Calculated properties

1. Zr2Ag3 [No. 129], ε_biax = +2% in the (100) plane: HSE06 hybrid DFT DOS within ~0.2 eV of E_F 0.468 states/eV per atom, mean in-plane normal stress in the tension-positive convention 1.700 GPa
2. InSn [No. 141]: DFT (PBEsol) resistivity–mean free path product in the basal plane 8.046 10⁻¹⁶ Ω m², c-axis resistivity–mean free path product 6.832 10⁻¹⁶ Ω m²
3. lead zirconium oxide [No. 11], at 4 GPa: DFT (PBEsol) ε(0) 27.7; vs experimental value: PbZrO3 (Pbam) at ambient pressure: static permittivity 110 (antiferroelectric)
4. In4Al2PBi5 [No. 156]: rVV10 formation energy from the elements 0.08 eV atom⁻¹
5. CdAl2SeTe3 [No. 1], [010] axis strained by +3%, remaining dimensions unchanged: r2SCAN meta-GGA (remark: without LO-TO splitting) highest optical phonon frequency at Γ 341 1/cm
6. Sn2C3Si3 [No. 35]: DFT-LDA frequency of the lowest Γ-point optical mode (negative values denote imaginary frequencies) -127.8 1/cm
7. Ti2VSi2 [P4/mbm], +0.5% uniaxial strain along [110]: HISS cell volume per atom 14.1 A^3/atom
8. Nb3FeRh2 [No. 123]: DFT (PBEsol) frequency of the lowest Γ-point optical mode (negative values denote imaginary frequencies) 80.83 1/cm
9. magnesium gallium selenide [No. 111]: r2SCAN meta-GGA cell volume per atom 25.4 A^3/atom
10. stannite Cu2ZnSiTe4 [I-42m], -1.5% uniaxial strain along [110]: HSE06 hybrid DFT (remark: doubtful: the cell isn't fully relaxed) calculated energy band gap 1.05 eV; vs experimental value: unstrained Cu2ZnSiTe4 (stannite, I-42m): band gap 1.47 eV (300 K, direct)
11. delafossite copper(I) gallium oxide, ε_biax = +0.5% in the (10-10) plane: r2SCAN50 calculated energy band gap 5.79 eV; vs experimental value: unstrained CuGaO2 (R-3m): band gap 2.55 eV (powder, optical absorption)
12. ScAg3As2O8 [No. 12]: DFT (PBEsol) m_e* 0.36 m_e
13. Ca2CdIBr5 [No. 8]: PET-OMAD-S+D3(BJ) (machine-learned potential) (remark: without LO-TO splitting) highest optical phonon frequency at Γ 240 1/cm
14. MgY2Ag [No. 123]: HISS calculated energy band gap 0.00 eV
15. Cs2MgSiTe4 [No. 121]: HSE06 hybrid DFT calculated minimum vertical band gap 2.494 eV, directionally averaged hole effective mass (harmonic mean) 0.594 m_e
16. Ta2V [No. 139]: DFT (PBEsol) (remark: without LO-TO splitting) highest optical phonon frequency at Γ 217 1/cm